Q: What does DFT (LDA) give for monoclinic RuCo intermetallic [C2/m]?
A: The total magnetic moment per atom is 0.46 μB/atom.

Q: What does WC give for cubic tetramanganese nitride (Mn$_4$N) [P$\bar{4}$3m] (remark: doubtful: it includes the strain energy of another functional's geometry)?
A: The heat of formation is 0.14 eV atom⁻¹.
When Mn4N (Pm-3m) is measured, the formation enthalpy is -30.3 kcal/mol, or -0.263 eV/atom (298 K).

Q: What does DFT-PBE give for orthorhombic chromium hafnium silicide (Cr$_2$HfSi$_2$) [Pbcm]?
A: The max. atomic spin moment m$_s$ is 0.680 Bohr magnetons.

Q: What does DFT (LDA) give for hexagonal Mn$_3$Ir intermetallic [P6$_3$/mmc] (biaxial ε$_∥$ = +1.6%, (11$\bar{2}$0) plane)?
A: The electronic density of states near the Fermi level (within about 0.2 eV) is 1.096 states/eV per atom.

Task: estimate the DFT-PBE result for face-centered cubic cobalt (remark: doubtful).
Answer: bulk modulus 211 GPa
As measured, Co (Fm-3m) has a bulk modulus of 182 GPa (300 K).

Task: estimate the HSE06@PBE result for orthorhombic aluminum gallium nitride (AlGa$_2$N$_3$) [Imm2].
Answer: computed bandgap energy 3.79 eV
In experiments on AlGa2N3 (alloy, P63mc), the band gap is 4.09 eV (film, photoluminescence peak).

Task: estimate the HSE03 result for Mo3TlTe3 [P63/m] (-1.5% uniaxial strain along [11-20]).
Answer: computed bandgap energy 0.00 eV

Q: What does PET-OMat-S (machine-learned potential) give for rhombohedral ordered SnSe$_{0.5}$Te$_{0.5}$ [R$\bar{3}$m] (external pressure of 1.5 GPa)?
A: The lowest q = 0 optical phonon frequency ν$_{opt}$ (minus sign if imaginary) is 25.19 cm^-1.

Task: estimate the HSE06@PBE result for orthorhombic SnGeSi$_2$O$_8$ [Cmmm] (external pressure of 20 GPa).
Answer: computed smallest direct gap 5.477 eV

Task: estimate the DFT-r2SCAN result for CsCl-type AgSc.
Answer: electronic density of states near the Fermi level (within about 0.2 eV) 0.709 states/eV per atom and average Fermi velocity 5.288 10⁵ m/s

Task: estimate the GW (G0W0 from PBE) result for InAlSb2 [P3m1].
Answer: computed bandgap energy 1.01 eV

Q: What does DFT-PBE give for Cs2PtC2 [P-3m1]?
A: The atomic volume is 30.1 Å³/atom.
Experiment gives Cs2PtC2 (P-3m1) a volume of 28.71 Å³/atom (diffraction).

Task: estimate the DFT-PBEsol result for an ultrathin sheet of lead monoxide (PbO) (remark: doubtful).
Answer: cell parameter along the b axis 3.510 angstrom and ⟨d$_{NN}$⟩ (Pb site, 3-fold coordination) 2.350 angstrom

Q: What does DFT-PBE give for cubic ordered Sc$_{0.25}$In$_{0.75}$N [Pm$\bar{3}$m] (-4.5% biaxial strain parallel to (001), zero out-of-plane strain) (remark: without LO-TO splitting)?
A: The highest phonon wavenumber at q = 0 (without LO–TO splitting) is 587 cm^-1.

Q: What does DFT-PBE give for Co4NdC [P6/mmm]?
A: The lattice parameter along the a axis is 5.084 angstrom and the cell parameter along the c axis is 6.693 angstrom.

Q: What does DFT-PBE give for hexagonal calcium silver arsenide (CaAgAs) [P$\bar{6}$2m] (remark: without LO-TO splitting)?
A: The highest phonon wavenumber at q = 0 (without LO–TO splitting) is 226 cm^-1.

Q: What does GW (G0W0 from PBE) give for trigonal ordered InTe$_{0.5}$Se$_{0.5}$ [P3m1]?
A: The computed bandgap energy is 0.66 eV.

Task: estimate the DFT-r2SCAN result for hexagonal magnesium sulfide (MgS$_2$) [P6$_3$/mmc].
Answer: total-energy difference E − E_R$\bar{3}$m 2.79 meV atom⁻¹

Q: What does PW91 give for tetragonal strontium titanium niobium oxide (Sr$_2$TiNbO$_6$) [P4/mmm]?
A: The atomic volume is 12.8 Å³/atom.

Q: What does RPBE give for trigonal AgNiCuBi intermetallic [P3m1] (lattice fixed to that of AgAuCuBi) (remark: doubtful)?
A: The average Fermi velocity is 5.760 10⁵ m/s.

Q: What does DFT-r2SCAN give for monoclinic Al$_2$GaBN$_4$ [Pm]?
A: The computed bandgap energy is 4.30 eV.

Q: What does DFT-PBEsol give for hexagonal zirconium zinc lead carbide (Zr$_4$ZnPbC$_2$) [P$\bar{6}$m2]?
A: The electronic density of states near the Fermi level (within about 0.2 eV) is 0.532 states/eV per atom.

Q: What does MS2 give for trigonal cesium platinum germanide (Cs$_2$PtGe$_2$) [P$\bar{3}$m1]?
A: The atomic volume is 45.0 Å³/atom.

Task: estimate the DFT-PBE result for CoAl [R-3m] (+1.5% uniaxial strain along [11-20], other dimensions held).
Answer: computed bandgap energy 0.00 eV
In experiments on unstrained CoAl (Pm-3m), the band gap is 0 eV (metallic, no gap).

Q: What does DFT-PBEsol give for rhombohedral Ag$_2$Cu$_2$Al intermetallic [R3m]?
A: The electronic density of states near the Fermi level (within about 0.2 eV) is 0.297 states/eV per atom.

Q: What does revPBE give for Y2ZnO4 [R3m]?
A: The computed smallest direct gap is 2.450 eV.

Task: estimate the MACE-MPA-0 (machine-learned potential) result for alpha-cristobalite SiO2 [P41212].
Answer: atomic volume 15.5 Å³/atom
As measured, it has a volume of 14.35 Å³/atom (diffraction).

Q: What does PET-OMat-S (machine-learned potential) give for tetragonal Mn$_2$RhPd intermetallic [P4/mmm] (remark: not the ground state)?
A: The heat of formation is -0.21 eV atom⁻¹.

Task: estimate the AM05 result for CaFe2PbO6 [P4/mmm].
Answer: computed bandgap energy 0.00 eV

Task: estimate the GFN1-xTB (tight binding) result for rhombohedral ordered Si$_{0.5}$Ge$_{0.25}$Sn$_{0.25}$ [R3m] (uniaxially strained by -1.5% along [11$\bar{2}$0]).
Answer: atomic volume 24.4 Å³/atom

Task: estimate the DFT-PBEsol result for orthorhombic manganese nickel fluoride (MnNiF$_4$) [Cmmm] (remark: doubtful).
Answer: conduction-band effective mass 2.40 mₑ

Q: What does DFT-PBE give for TaW2 [I4/mmm] (on the lattice of TaNi2)?
A: The avg. NN distance r$_{NN}$ is 2.599 angstrom and the ⟨d$_{NN}$⟩ (W site, 10-fold coordination) is 2.608 angstrom.